Simulation summary

When Li<sub>2</sub>ZnSi (lithium zinc silicide) in No. 194 is calculated with HSE06 hybrid DFT, the calculated band gap is 0.00 eV.
When CdAlRhS<sub>4</sub> (cadmium aluminum rhodium sulfide) in No. 91 is calculated with HSE06 hybrid DFT, the calculated band gap is 2.64 eV.
When YZnPS in R-3m is calculated with r2SCAN+rVV10, the calculated band gap is 1.34 eV.
When Gd<sub>3</sub>ReO<sub>8</sub> (gadolinium rhenium oxide) in No. 14 is calculated with r2SCAN meta-GGA, the calculated band gap is 2.09 eV.
When Sc<sub>3</sub>SbTe<sub>2</sub> in No. 15 is calculated with HSE06 hybrid DFT, the calculated band gap is 0.00 eV.
We ran r2SCAN meta-GGA on TaB<sub>3</sub> (tantalum boride) in No. 12 and found that its calculated band gap is 0.00 eV.
We ran r2SCAN+rVV10 on Sr<sub>2</sub>RhSb<sub>2</sub> (strontium rhodium antimonide) in No. 12 and found that its calculated band gap is 0.00 eV.
When MoFe4Ni in F-43m is calculated with HSE06 hybrid DFT, the calculated band gap is 0.00 eV.
When BaMnF<sub>6</sub> (barium manganese fluoride) in No. 148 is calculated with HSE06 hybrid DFT, the calculated band gap is 5.54 eV.
We ran HSE06 hybrid DFT on C<sub>28</sub>H<sub>28</sub>N<sub>2</sub>O<sub>8</sub> in No. 2 and found that its calculated band gap is 3.78 eV.
We ran HSE06 hybrid DFT on Li<sub>2</sub>Cs<sub>3</sub>Br<sub>3</sub>Cl<sub>2</sub> in No. 139 and found that its calculated band gap is 5.75 eV.
We ran r2SCAN meta-GGA on ZrMnSi (zirconium manganese silicide) in No. 129 and found that its calculated band gap is 0.00 eV.
When Y3PdGa5 in P-62m is calculated with r2SCAN meta-GGA, the calculated band gap is 0.00 eV.
When LaY<sub>5</sub>N<sub>6</sub> (lanthanum yttrium nitride) in No. 12 is calculated with HSE06 hybrid DFT, the calculated band gap is 1.08 eV.
We ran HSE06 hybrid DFT on MnSr<sub>2</sub>Ge<sub>2</sub>OS<sub>6</sub> in No. 113 and found that its calculated band gap is 3.46 eV. Experimentally, it has a band gap of 3.2 eV (powder, diffuse reflectance).
We ran HSE06 hybrid DFT on C<sub>16</sub>H<sub>12</sub>Br<sub>2</sub>CuN<sub>8</sub> in No. 2 and found that its calculated band gap is 2.90 eV.
When SrNiSn<sub>2</sub>Ge (strontium nickel tin germanide) in No. 107 is calculated with HSE06 hybrid DFT, the calculated band gap is 0.00 eV.
When Ru<sub>5</sub>Pt intermetallic in No. 189 is calculated with r2SCAN meta-GGA, the calculated band gap is 0.00 eV.
When MnCoRhSi in F-43m is calculated with r2SCAN meta-GGA, the calculated band gap is 0.00 eV.
We ran HSE06 hybrid DFT on PbRb<sub>2</sub>Si<sub>2</sub>O<sub>7</sub> in No. 15 and found that its calculated band gap is 3.72 eV.
When Ba3In4 in Immm is calculated with r2SCAN meta-GGA, the calculated band gap is 0.00 eV.
We ran HSE06 hybrid DFT on AgSO4 in I-4 and found that its calculated band gap is 1.90 eV.
We ran HSE06 hybrid DFT on Tl<sub>2</sub>BaO<sub>2</sub> (thallium barium oxide) in No. 166 and found that its calculated band gap is 2.37 eV.
We ran HSE06 hybrid DFT on Ba<sub>2</sub>PdH<sub>6</sub> (barium palladium hydride) in No. 64 and found that its calculated band gap is 2.52 eV.